Computed values

Lu3 Nb1 O7 (space group Cmmm, No. 65)
functional: DFT (PBE)
remark: doubtful
average electron effective mass: 0.91 mₑ

B1 lanthanum monobismuthide, at the lattice parameters of LaSb
functional: revPBE
D(E) averaged from about 0.2 eV below to about 0.2 eV above EF: 0.147 states/eV per atom

Al10 Nb1 W1 (space group P312, No. 149), ε_[0001] = -3%, uniaxial
functional: DFT (PBEsol)
unit cell dimension a: 4.958 Å
c-axis length: 8.665 Å
ρ: 4.920 g/cm³
avg. NN distance rNN: 2.712 Å
smallest first-neighbour distance of tungsten: 2.699 Å
longest W bond length in the first coordination shell: 2.863 Å

Ge9 Si1 (space group R3m, No. 160)
functional: GFN1-xTB (tight binding)
c44: 31.12 GPa
Poisson's ratio (Voigt–Reuss–Hill average): 0.286
Vickers hardness (empirical model): 5.217 GPa
longitudinal wave speed cL in a polycrystal: 4.959 km/s
polycrystalline transverse sound velocity: 2.714 km/s
Debye characteristic temperature from elastic data: 311.8 K

MgCdTe2 (space group P-4m2), -1.2% uniaxial strain along [001]
functional: SevenNet-l3i5 (machine-learned potential)
total energy per atom referenced to zero strain: 0.306 meV/atom
σ_uniaxial (tensile > 0): -0.225 GPa

Al3 As3 V2 (space group R32, No. 155), spin polarisation off
functional: RPBE
remark: doubtful: it includes the strain energy of another functional's geometry
energy relative to the ferromagnetically initialized configuration: 146.4 meV per V atom

Ca1 O4 Zn3 (space group Amm2, No. 38)
functional: DFT (PBEsol)
average volume per atom: 13.6 Å^3/atom

Ag1 Cu1 Ga1 Ni1 (space group F-43m, No. 216)
functional: revPBE
calculated VBM–CBM gap: 0.00 eV

scandium monotelluride (ScTe) (space group P6_3mc, No. 186)
functional: PET-OMAD-S (machine-learned potential)
E_f: -0.72 eV atom⁻¹

Fe2 Gd1 Ge2 (space group I4/mmm, No. 139)
functional: PET-OMat-S (machine-learned potential)
E_f: -0.46 eV atom⁻¹

Mo2S3Te (space group P-6m2), P3m1 order with 15% unlike pairs
functional: DFT (PBE)
remark: doubtful: it includes the strain energy of another functional's geometry
E_f: -0.66 eV atom⁻¹

double perovskite Cs2AgInF6 (space group Fm-3m, No. 225)
functional: DFT (PBEsol)
lowest optical-branch frequency at the BZ center (negative for an imaginary mode): 56.61 cm^-1
mean clamped-ion dielectric constant: 2.741
zero-frequency electronic refractive index (directional average): 1.656
ne − no: 0.000

Pd1 Pt1 Si2 (space group P2_1/m, No. 11), -1% equibiaxial strain in (001)
functional: DFT (PBEsol)
longest Si bond length in the first coordination shell: 2.787 Å
ε⊥ (normal to the (001) plane): 1.010 %

Ta2NbN3 (space group R32), -0.8% biaxial strain in the (10-10) plane
functional: SevenNet-l3i5 (machine-learned potential)
total energy per atom referenced to zero strain: 3.082 meV/atom
average in-plane normal stress (+ tensile, − compressive): -5.628 GPa

Ni6 S2 Sb1 (space group I4mm, No. 107)
functional: DFT-LDA
E_f: -0.32 eV atom⁻¹

In2Ag3Ge2 (space group C2/m)
functional: DFT (PBE)
calculated VBM–CBM gap: 0.00 eV

Cu5 In3 O4 (space group Cm, No. 8)
functional: revPBE
remark: doubtful: it includes the strain energy of another functional's geometry
E_f: -0.32 eV atom⁻¹

Fe1 Ni5 O6 (space group C2/m, No. 12), under biaxial strain of +2% in the (001) plane, other dimensions fixed
functional: DFT (PBE)
remark: not the ground state; doubtful
magnetization M: 1.17 Bohr magnetons per atom

Hf3 N5 Ti2 (space group Immm, No. 71)
functional: DFT (PBEsol)
E_f: -1.95 eV atom⁻¹

RuMn (space group Pm-3m)
functional: DFT (PBE)
ρ: 9.681 g/cm³
avg. NN distance rNN: 2.590 Å
unit cell dimension a: 2.991 Å
mean bond length between the Mn site and its 8 nearest neighbours: 2.590 Å

In1 S6 Sb3 (space group R3m, No. 160), +2.25% shear deformation between [11-20] and [1-100]
functional: PBE+D3(BJ)
average electron effective mass: 0.23 mₑ

zirconium chloride (ZrCl4) (space group P2/c, No. 13), ε_[010] = -4.5%, uniaxial
functional: PBE0@PBE
calculated direct gap Eg,dir: 5.807 eV

MgO (space group Fm-3m)
functional: PBE+D3(BJ)
hole effective mass (harmonic mean over directions): 0.871 mₑ

Mo2 Se1 Te3, ultrathin sheet
functional: PET-MAD-S 1.6 (machine-learned potential)
E_f: -0.40 eV atom⁻¹

C8 Hf5 Nb3 (space group P4/mmm, No. 123), under biaxial strain of +1.5% in the (100) plane, other dimensions fixed
functional: DFT (PBEsol)
remark: doubtful
total energy per atom referenced to zero strain: 10.64 meV/atom

Ge1 S1 Se1, ultrathin sheet
functional: DFT-LDA
mean 2D Young's modulus: 84.10 N/m

Ge2SSe, sheet, +1% biaxial strain in its plane
functional: DFT (PBE)
remark: doubtful
average electron effective mass: 0.20 mₑ

strontium copper tellurate (Sr2CuTeO6) (space group I4/m, No. 87)
functional: LAK
average volume per atom: 12.9 Å^3/atom
experimental value: volume = 12.49 Å³/atom (diffraction)

Ge1 Si2 Ti3 V3 (space group P-62m, No. 189)
functional: MACE-MPA-0 (machine-learned potential)
c44: 107.3 GPa
Poisson's ratio (Voigt–Reuss–Hill average): 0.268
longitudinal wave speed cL in a polycrystal: 6.829 km/s
polycrystalline transverse sound velocity: 3.845 km/s
Debye characteristic temperature from elastic data: 520.8 K

Ge1 Ta2 V3 (space group P6_3/mmc, No. 194)
functional: DFT (PBE)
magnetization M: 0.00 Bohr magnetons per atom

CuAu-ordered Ga2PAs
functional: DFT (PBEsol)
remark: without LO-TO splitting
maximum zone-center phonon frequency (no LO-TO splitting): 344 cm^-1

Cd1 Li6 O4 (space group P4_2/nmc, No. 137)
functional: MACE-MPA-0 (machine-learned potential)
c44: 34.41 GPa
Poisson's ratio (Voigt–Reuss–Hill average): 0.279
longitudinal wave speed cL in a polycrystal: 6.519 km/s
polycrystalline transverse sound velocity: 3.611 km/s
Debye characteristic temperature from elastic data: 552.0 K